{"formula": "TbNaCs2Cl6", "sg": "Fm-3m", "xc": "r2SCAN+rVV10", "density [g/cm³]": 3.62, "energy above competing phases [meV/atom]": -29}
{"formula": "PtNi4La", "sg": "F-43m", "xc": "r²SCAN", "formation energy [eV per atom]": -0.2}
{"formula": "Nb4ZnSi", "sg": "P4/mcc", "case": "(210) surface", "xc": "r²SCAN", "surface energy [J/m²]": 2.6}
{"formula": "PrSi", "sg": "Pnma", "xc": "r²SCAN", "remark": "4f moments left out", "net magnetic moment [μB per atom]": 0.0, "expt.": "saturation moment per atom = 1.44 μB (FeB-type orthorhombic, single crystal, 2 K, isothermal magnetisation)"}
{"formula": "AlMgSiN3", "sg": "Cc", "xc": "r²SCAN", "electronic permittivity by r2SCAN": 4.17}
{"formula": "ZnCuAgGeTe4", "sg": "I-4", "xc": "HSE06", "calculated least direct gap [eV]": 1.01, "density [g/cm³]": 5.85, "energy above competing phases [meV/atom]": -3}
{"formula": "WIn6O12", "sg": "R-3", "xc": "HSE06, of the electrons alone, at long wavelengths", "birefringence": 0.051, "refractive index": 2.110}
{"formula": "BaSr2P2O8", "sg": "R-3m", "xc": "HSE06", "calculated band gap [eV]": 7.4}
{"formula": "Sr8P5F(1-10) surface", "sg": "P1", "xc": "r2SCAN+rVV10", "remark": "may be polar", "surface energy [J/m²]": 0.7}
{"formula": "Pt7InSi2", "sg": "I4/mmm", "case": "(001) surface", "xc": "RPBE", "adsorption energy of whole H2S in RPBE [eV]": -0.46}
{"formula": "Ru3Nb2Ge2(11-20) surface", "sg": "R3m", "xc": "r²SCAN", "surface energy [J/m²]": 2.2}
{"formula": "Ag3AsSe3", "sg": "R3c", "xc": "HSE06", "calculated least direct gap [eV]": 1.81}